We ran WC on In6SbAs2P3 (space group P31m, No. 157) and found that its average volume per atom is 28 Å3/atom.

We ran optB88-vdW on a vanadium-for-W substitution (site 1 of 2) in W2ZnMgO8 (space group P2, No. 3) (1 of 8 replaced) and found that its total spin magnetic moment of the cell is 0.999 μB and its maximum spin magnetic moment on a single atom is 0.175 μB.

We ran r2SCAN on cubic strontium nickel tungstate (space group Fm-3m, No. 225) and found that its maximum spin magnetic moment on a single atom is 1.688 μB. Measurements on Sr2NiWO6 (tetragonal B-site ordered double perovskite, I4/m) find an ordered moment of 1.9 μB (for Ni, 1.5 K, neutron powder diffraction).

When a sheet of HfZrSe4 (space group C2/m) (1 layer) is calculated with PBE, the calculated electronic band gap is 0.4 eV.

We ran HSE06 on Ga2In6PAs7 (space group Pm, No. 6) and found that its calculated largest spacing between adjacent energy levels near the Fermi level is 0.568 eV and its calculated highest occupied to lowest unoccupied eigenvalue gap is 0.568 eV.

When AlInO3 (space group R3c, No. 161) is calculated with LDA, the unit-cell parameter a is 5.110 Å, the c is 13.21 Å, the D_calc is 6.332 g/cc, the avg. NN distance rNN is 1.920 Å and the mean bond length at the In site for 6-fold coordination is 2.178 Å.

We ran PBEsol on a (110)-oriented SnSiO4 surface (space group C2221, No. 20) (10.2 Å thick layer) and found that its ionisation energy is 8.4 eV.

We ran PBE on the (11-20) surface of K4HgP2 (space group R-3m) (14.0 Å film) and found that its ionisation energy is 2.8 eV.